Q: What does EAM (force field) give for Fe2PtPdNi8 (space group Pm) (-4.5% uniaxial strain along [001])?
A: The energy relative to the unstrained structure is 7.749 meV atom⁻¹ and the axial stress under uniaxial loading (tensile positive) is -3.790 GPa.

Q: What does GGA-PBEsol give for Sr3Zr3Co2Ni2 (space group Cm) (+0.5% biaxial strain in the (100) plane)?
A: The maximum distance from Sr to its first-shell neighbors is 3.257 Å and the out-of-plane strain ε_⊥ for the (100) orientation is -0.313 %.

Q: What does r²SCAN give for B2 InTe?
A: The ΔE relative to the B1 phase is 287.4 meV atom⁻¹.

Q: What does PET-MAD-S 1.6 (machine-learned potential) give for rock salt PbS (started as rocksalt)?
A: The longitudinal sound speed in the polycrystalline material is 3.549 km s⁻¹, the S-wave velocity of the polycrystalline material is 1.927 km s⁻¹ and the Debye characteristic temperature from elastic data is 213.9 K.
In the lab, it shows a longitudinal speed of sound of 3460 m/s, or 3.46 km/s (NaCl type), a transverse speed of sound of 2.049 km/s (295 K, Voigt-Reuss-Hill average of measured elastic constants) and a Debye temperature of 227 K (cubic, single crystal).

Task: estimate the GFN1-xTB (tight binding) result for Ga5AlN6 (space group R3).
Answer: lowest optical phonon frequency at Γ (imaginary shown as negative) 99.28 cm-1

Task: estimate the LDA result for IrO2 (space group P42/mnm) (-2.25% biaxial strain in the (001) plane).
Answer: average DOS within approximately ±0.2 eV of the Fermi level 0.422 states/eV per atom, energy relative to the unstrained structure 17.76 meV atom⁻¹ and mean in-plane stress σ_∥ (positive = tensile) -12.99 GPa

Task: estimate the GFN1-xTB (tight binding) result for Ag (space group Fm-3m).
Answer: Hill-averaged shear modulus G_H 23.51 GPa, VRH Young's modulus 65.95 GPa, elastic stiffness c11 132.9 GPa, elastic stiffness c12 103.2 GPa and elastic stiffness c44 31.99 GPa
In the lab, Ag (Fm-3m) shows a shear modulus of 30.3 GPa (fcc), a Young's modulus of 81 GPa (fcc, 293 K), a C11 of 124 GPa (single crystal, 300 K), a C12 of 92 GPa (fcc) and a C44 of 43.7 GPa (single crystal).

Task: estimate the GGA-PBE result for monoclinic CoGe (+2.4% biaxial strain in the (001) plane).
Answer: average DOS within approximately ±0.2 eV of the Fermi level 0.597 states/eV per atom

Q: What does GGA-PBE give for a sheet of ZrPtSe3Te (-1% biaxial strain in its plane)?
A: The work function φ is 4.37 eV.

Q: What does GGA-PBEsol give for cubic LiWO3 (space group Pm-3m)?
A: The volume is 11.5 Å^3/atom.

Q: What does LDA give for D022 TiAl3 (-0.8% uniaxial strain along [110])?
A: The lowest optical phonon frequency at Γ (imaginary shown as negative) is 204.3 cm-1.

Task: estimate the GGA-PBE result for ScLuAl2O6 (space group I-42m).
Answer: volume 9.9 Å^3/atom

Task: estimate the GGA-PBE result for Sb2S2Te (space group I4/mmm) (at 8 GPa).
Answer: volume 23.2 Å^3/atom

Q: What does GGA-PBE give for ScRuGe (space group P-62m) (-3.6% biaxial strain in the (0001) plane, other dimensions held)?
A: The average DOS within approximately ±0.2 eV of the Fermi level is 0.334 states/eV per atom.

Q: What does PBE+D3(BJ) give for NbW2MoS8 (space group Pmm2) (-1% biaxial strain in the (010) plane)?
A: The average DOS within approximately ±0.4 eV of the Fermi level is 0.233 states/eV per atom, the energy relative to the unstrained structure is 3.242 meV atom⁻¹ and the mean in-plane stress σ_∥ (positive = tensile) is -2.870 GPa.

Q: What does PET-OMAD-S (machine-learned potential) give for Li2MgI4 (space group P-42m)?
A: The elastic stiffness c44 is 6.69 GPa.

Q: What does EAM (force field) give for Fe2PtNi5 (space group Cmmm)?
A: The bulk modulus K is 177 GPa.

Task: estimate the PET-OMat-S (machine-learned potential) result for AgInAsCl (space group I212121) (-2% biaxial strain in the (001) plane).
Answer: energy relative to the unstrained structure 2.643 meV atom⁻¹ and mean in-plane stress σ_∥ (positive = tensile) -0.645 GPa

Q: What does PET-OMat-S (machine-learned potential) give for Al6N3AsP2 (space group P31m)?
A: The elastic stiffness c44 is 50.79 GPa.

Q: What does PET-MAD-S 1.6 (machine-learned potential) give for rhombohedral BaTiO3 (-1.5% uniaxial strain along [0001])?
A: The volume is 12.9 Å^3/atom.
Experimentally, unstrained BaTiO3 (R3m) has a volume of 12.84 Å³/atom (diffraction).

Q: What does GGA-PBEsol give for Pb2SnS2Se (space group Imm2) (-1.5% biaxial strain in the (001) plane)?
A: The a-axis length is 4.110 Å, the length of lattice vector b is 5.836 Å, the c-axis lattice parameter is 12.69 Å, the mass per unit volume is 7.377 g/cc, the mean distance to the closest neighbouring atom is 2.899 Å and the smallest first-neighbour distance of sulfur is 2.870 Å.

Task: estimate the SevenNet-0 (machine-learned potential) result for Zn6S5Se (space group P3m1).
Answer: volume 20.8 Å^3/atom

Q: What does LDA give for SiGe7 (space group P3m1) (remark: without LO-TO splitting)?
A: The highest optical phonon frequency at Γ is 397 cm-1.

Q: What does rigid-ion Morse (force field) give for rutile (TiO2) (-3% biaxial strain in the (100) plane)?
A: The lowest optical phonon frequency at Γ (imaginary shown as negative) is 222.4 cm-1.

Q: What does GGA-PBE give for wurtzite GaP?
A: The elastic stiffness c13 is 30.16 GPa, the elastic stiffness c33 is 174.2 GPa, the elastic stiffness c44 is 41.64 GPa, the Hill-averaged Poisson ratio is 0.229, the H_V (empirical estimate) is 7.637 GPa and the longitudinal sound speed in the polycrystalline material is 5.995 km s⁻¹.
As measured, GaP (F-43m) has a Poisson's ratio of 0.305 (298 K), a microindentation hardness of 9.2 GPa (300 K) and a longitudinal speed of sound of 6.3 km/s.

Q: What does LDA give for θ-TaN (space group P-6m2) (+3% biaxial strain in the (0001) plane)?
A: The average DOS within approximately ±0.2 eV of the Fermi level is 0.049 states/eV per atom, the energy relative to the unstrained structure is 47.30 meV atom⁻¹ and the mean in-plane stress σ_∥ (positive = tensile) is 23.01 GPa.

Q: What does GGA-PBEsol give for Al3As2Sb (space group I-4m2)?
A: The calculated direct band gap is 1.104 eV.

Q: What does GGA-PBEsol give for HfVO4 (space group I-4m2)?
A: The mass per unit volume is 6.560 g/cc, the mean distance to the closest neighbouring atom is 1.955 Å, the a-axis length is 3.860 Å, the c-axis lattice parameter is 9.968 Å and the shortest interatomic distance involving V is 1.935 Å.

Task: estimate the r²SCAN result for MgTiO3 (space group P4mm).
Answer: mass per unit volume 3.219 g/cc, mean distance to the closest neighbouring atom 1.874 Å, a-axis length 3.692 Å, c-axis lattice parameter 4.549 Å and average Mg-site bond length (12 nearest neighbors) 2.663 Å
Experiment gives MgTiO3 (hexagonal, R-3) a density of 4 g/cm³ (approximate).

Task: estimate the LDA result for BiSbTe3 (space group R3m).
Answer: Hill-averaged shear modulus G_H 25.54 GPa, VRH Young's modulus 63.66 GPa, elastic stiffness c11 82.72 GPa, elastic stiffness c12 21.94 GPa and elastic stiffness c13 29.53 GPa

Task: estimate the PET-OMat-S+D3(BJ) (machine-learned potential) result for NaLi5P2 (space group P3m1).
Answer: E_form -0.69 eV atom⁻¹

Q: What does vdW-DF-cx give for tiemannite (HgSe) (+4.5% biaxial strain in the (001) plane)?
A: The lowest optical phonon frequency at Γ (imaginary shown as negative) is 103.8 cm-1.